Computed values

[r2SCAN meta-GGA] CdIn2GeN4 (I-4): bulk modulus = 151 GPa
[r2SCAN meta-GGA] Sr2Ni2BN3 (P4/mmm): formation energy = -0.8 eV/atom
[r2SCAN meta-GGA] In1 Mg14 Mn1 (P6̄m2, #187): largest atomic moment = 4.29 μB, magnetisation = 0.13 T, size of the spin polarisation at Fermi level = 19 %, lead of parallel spins over the best other order = 25 meV per magnetic atom
[HSE06 with spin-orbit coupling where it matters, at 300 K] Be2 S1 Se1 (R3m, #160): density-of-states mass of the holes in HSE06 = 0.54 mₑ
[HSE06 hybrid DFT] Cd1 Ge1 Li1 Na1 O4 (Pc, #7): theoretical band gap = 4.0 eV
[r2SCAN+rVV10] Zn3In3As4Te2 (P-4m2): volume = 27 Å³/atom
[r2SCAN+rVV10] (210) Al1 In1 Sb2 surface (Pna2₁, #33): surface energy = 0.6 J/m2
[HSE06 hybrid DFT] BeGeN2 (I-42d): theoretical least direct gap = 4.52 eV, theoretical band gap with spin-orbit coupling = 4.45 eV [experiment: BeGeN2 (Pmc21): band gap 4.9 eV (powder, diffuse reflectance)]
[r2SCAN meta-GGA] NaLi2In4Rh5F30 (P-3): density = 4.98 g/cm³, cohesive energy = 3.96 eV/atom
[r2SCAN meta-GGA] Co1 Ir2 Mg2 Ni1 (Ama2, #40): formation energy = -0.3 eV/atom
[r2SCAN+rVV10] Cl1 F3 Ge2 (P2₁3, #198): volume = 17 Å³/atom
[r2SCAN meta-GGA] Sr2Ce2O5 (Pbam): formation energy = -3.3 eV/atom
[r2SCAN meta-GGA] Fe1 Hf26 (I23, #197): density = 13.22 g/cm³, energy above competing phases = 85 meV/atom, states at Fermi level = 0.74 per eV per atom
[r2SCAN+rVV10] As2 Be2 Ca1 (Pnma, #62): magnetic moment = 0.0 μB/atom
[r2SCAN meta-GGA] MgIn14TcO24 (P1): volume = 13 Å³/atom
[RPBE] (112) D022 NbPd₃ surface (I4/mmm, #139): adsorption energy of H by RPBE = -0.37 eV